Q: What does PBEsol give for CrMn2Ni (space group P4/mmm) (+1.5% uniaxial strain along [100]) (remark: doubtful; without LO-TO splitting)?
A: The ω_max(Γ) is 294 cm⁻¹.

Task: estimate the GAM result for MoSi2-type PdTi2 (space group I4/mmm, tetragonal) (remark: without LO-TO splitting).
Answer: ω_max(Γ) 311 cm⁻¹

Task: estimate the PET-OMat-S (machine-learned potential) result for Rb2LiBi (space group Cmcm) (+2% biaxial strain in the (001) plane) (remark: without LO-TO splitting).
Answer: ω_max(Γ) 387 cm⁻¹

Q: What does PBEsol give for Mg2SiO4 (space group P-3m1) (+2.4% uniaxial strain along [1-100], other dimensions held) (remark: without LO-TO splitting)?
A: The ω_max(Γ) is 946 cm⁻¹.
In the lab, unstrained Mg2SiO4 (spinel, Fd-3m) shows a highest zone-centre phonon of 837 cm⁻¹ (powder, micro-Raman).

Task: estimate the PBEsol result for Re4S4Te3Se (space group R3m, rhombohedral) (remark: without LO-TO splitting).
Answer: ω_max(Γ) 454 cm⁻¹

Q: What does PET-MAD-S 1.6 (machine-learned potential) give for Mo3NbTaHf (space group Cmm2, orthorhombic) (remark: without LO-TO splitting)?
A: The ω_max(Γ) is 187 cm⁻¹.

Task: estimate the PBEsol result for BiInO4 (space group Cmmm, orthorhombic) (remark: without LO-TO splitting).
Answer: ω_max(Γ) 654 cm⁻¹

Q: What does PBEsol give for ordered Sb2Se0.5Te2.5 (space group C2/m, monoclinic) (remark: without LO-TO splitting)?
A: The ω_max(Γ) is 164 cm⁻¹.

Task: estimate the PBEsol result for Al4N3P (space group Cm, monoclinic) (remark: without LO-TO splitting).
Answer: ω_max(Γ) 641 cm⁻¹

Q: What does HSE06 give for TlTa3 (space group P4/mmm, tetragonal) (pressure: 4.5 GPa) (remark: without LO-TO splitting)?
A: The ω_max(Γ) is 193 cm⁻¹.

Q: What does PET-OMAD-S (machine-learned potential) give for MnP-type PdSi (space group Pnma) (-2% biaxial strain in the (001) plane) (remark: without LO-TO splitting)?
A: The ω_max(Γ) is 386 cm⁻¹.

Task: estimate the PET-OMat-S (machine-learned potential) result for Ga6PSb5 (space group Pmm2) (remark: without LO-TO splitting).
Answer: ω_max(Γ) 319 cm⁻¹

Task: estimate the PET-OMAD-S (machine-learned potential) result for AlIn4P4As (space group Imm2, orthorhombic) (remark: without LO-TO splitting).
Answer: ω_max(Γ) 401 cm⁻¹

Task: estimate the r2SCAN+D3(BJ) result for rocksaline MoMgN2 (+3% (10-10) biaxial strain) (remark: without LO-TO splitting).
Answer: ω_max(Γ) 762 cm⁻¹

Task: estimate the HSE06 result for NbRb2SeI2Br3 (space group Fmm2, orthorhombic) (remark: without LO-TO splitting).
Answer: ω_max(Γ) 357 cm⁻¹

Q: What does PBEsol give for Ti2Ga3N5 (space group Imm2) (on the lattice of Sc2Ga3N5) (remark: without LO-TO splitting)?
A: The ω_max(Γ) is 589 cm⁻¹.

Task: estimate the PBEsol result for PbSi4O9 (space group C2) (remark: without LO-TO splitting).
Answer: ω_max(Γ) 1034 cm⁻¹

Q: What does PBEsol give for Mg2CaSb2 (space group P-3m1, trigonal) (remark: without LO-TO splitting)?
A: The ω_max(Γ) is 244 cm⁻¹.

Task: estimate the PET-OMat-S (machine-learned potential) result for NiMnCo4Fe6 (space group C2/m, monoclinic) (remark: without LO-TO splitting).
Answer: ω_max(Γ) 298 cm⁻¹

Task: estimate the HSE06 result for BeNaRb2F6 (space group Fm-3m, cubic) (remark: without LO-TO splitting).
Answer: ω_max(Γ) 431 cm⁻¹

Q: What does r2SCAN give for Rh3Ti (space group Pm-3m, cubic) (uniaxial strain ∥ [001]: -3%) (remark: without LO-TO splitting)?
A: The ω_max(Γ) is 227 cm⁻¹.

Task: estimate the PET-OMat-S (machine-learned potential) result for Ni2V3Nb (space group Fmm2, orthorhombic) (remark: without LO-TO splitting).
Answer: ω_max(Γ) 368 cm⁻¹

Task: estimate the PBEsol result for WCaF6 (space group P312, trigonal) (keeping the SrWF6 lattice) (remark: without LO-TO splitting).
Answer: ω_max(Γ) 597 cm⁻¹

Q: What does HSE06 give for Ni2CoFe (space group P4/mmm, tetragonal) (+2% (001) biaxial strain) (remark: without LO-TO splitting)?
A: The ω_max(Γ) is 292 cm⁻¹.